Calculated properties

monoclinic copper germanium sulfide (No. 9), -0.75% biaxial strain in the (001) plane by HISS → calculated bandgap 2.02 eV [experiment: unstrained Cu2GeS3 (Cc): band gap = 1.65 eV (powder, 295 K, quantum-efficiency edge)]
MgZn<sub>3</sub>S<sub>2</sub>Te<sub>2</sub> (No. 5), -1.6% uniaxial strain along [100] by HSE06 → calculated bandgap 2.59 eV
LiSc2NbO6 (R3), +1.5% biaxial strain in the (0001) plane by HSE06 → calculated bandgap 5.51 eV
YGaOSe<sub>2</sub> (No. 129), on the lattice of YInOSe2 by TASK → calculated bandgap 1.54 eV
Ca<sub>4</sub>N<sub>2</sub>ClI (No. 166), -2.4% biaxial strain in the (11-20) plane by r2SCAN+D4 → calculated bandgap 2.49 eV
Hg<sub>5</sub>SSe<sub>2</sub>Te<sub>2</sub> (No. 160) by HSE06 → calculated bandgap 0.00 eV
Cs<sub>4</sub>Au<sub>2</sub>PBi (No. 38) by PBEsol → calculated bandgap 0.91 eV
rhombohedral LAO (No. 167) by PBEsol → calculated bandgap 3.94 eV [experiment: band gap = 5.6 eV (single crystal, optical measurement)]